Computed values

LiCu3Si2O6 in C2/m
functional: HSE
calculated least direct gap: 3.27 eV
density: 5.19 g/cm³
energy above competing phases: 69 meV/atom

barium trimolybdate in P2_1/c
functional: HSE
calculated least direct gap: 3.91 eV
calculated band gap with spin-orbit coupling: 3.88 eV
density: 4.88 g/cm³
energy above competing phases: 18 meV/atom

In2SeS in R3m
functional: HSE
calculated least direct gap: 1.37 eV
calculated band gap with spin-orbit coupling: 1.36 eV

gallium(III) phosphate in P2_1/c
functional: HSE
calculated least direct gap: 6.74 eV
density: 2.85 g/cm³
energy above competing phases: 7 meV/atom
measured: GaPO4 (P3121): band gap 7.1 eV, density 3570 kg/m³

Al6Ge5 in R-3c
functional: r²SCAN
calculated least direct gap: 0.96 eV

CaLaAl3S7 in P2_1
functional: HSE
calculated least direct gap: 3.80 eV
density: 2.83 g/cm³
energy above competing phases: 8 meV/atom

TaIrSn in F-43m
functional: HSE
calculated least direct gap: 2.34 eV
calculated band gap with spin-orbit coupling: 1.54 eV
measured: smallest direct gap 2.4 eV (powder, diffuse reflectance), optical gap 2.4 eV (diffuse reflectance)

La5Zn3P3O5Br2 in P4/nmm
functional: r2SCAN+rVV10
calculated least direct gap: 0.85 eV

Sr3Ag2S4 in R-3m
functional: HSE
calculated least direct gap: 2.69 eV
calculated band gap with spin-orbit coupling: 2.67 eV

LaMoN3 in C2/c
functional: HSE
calculated least direct gap: 3.11 eV

Ba2CdHfO5 in Pmm2
functional: HSE
calculated least direct gap: 3.48 eV

Na3AlTe3 in Cmc2_1
functional: r2SCAN+rVV10
calculated least direct gap: 2.55 eV

BiMgSbO6 in P4_2nm
functional: HSE
calculated least direct gap: 1.96 eV
calculated band gap with spin-orbit coupling: 2.00 eV
density: 7.03 g/cm³
energy above competing phases: 41 meV/atom

LaNdCu2O2Se2 in Pmma
functional: HSE
remark: 4f levels left out
calculated least direct gap: 2.56 eV
calculated band gap with spin-orbit coupling: 2.49 eV

GeSb4Se7 in P-3m1
functional: HSE
calculated least direct gap: 0.26 eV
calculated band gap with spin-orbit coupling: 0.14 eV

BaCaCuGaO3Se in P4/nmm
functional: HSE06+D3
calculated least direct gap: 1.94 eV
calculated band gap with spin-orbit coupling: 1.86 eV
density: 6.22 g/cm³
energy above competing phases: 34 meV/atom

zinc hexathiohypodiphosphate in C2/c
functional: HSE
calculated least direct gap: 3.74 eV

Ba3Lu2WO9 in P-3m1
functional: r²SCAN
calculated least direct gap: 2.64 eV

PbBiO2(IO3) in Aem2
functional: HSE
calculated least direct gap: 1.39 eV
calculated band gap with spin-orbit coupling: 1.49 eV

Ba2Ti3O8 in Cmmm
functional: HSE
calculated least direct gap: 3.18 eV
calculated band gap with spin-orbit coupling: 2.93 eV

Sr10As2S7 in P2_1/c
functional: HSE
calculated least direct gap: 1.82 eV
calculated band gap with spin-orbit coupling: 1.80 eV

BaCa2Br6 in P-31m
functional: r2SCAN0
calculated least direct gap: 7.01 eV
density: 3.48 g/cm³
energy above competing phases: 23 meV/atom

Li2ZnOsO6 in R3
functional: HSE
calculated least direct gap: 2.26 eV
calculated band gap with spin-orbit coupling: 1.94 eV

beta-trisilicon tetranitride in P6_3/m
functional: r²SCAN
calculated least direct gap: 5.19 eV
measured: Si3N4 (γ, spinel, Fd-3m): band gap 5.05 eV (direct)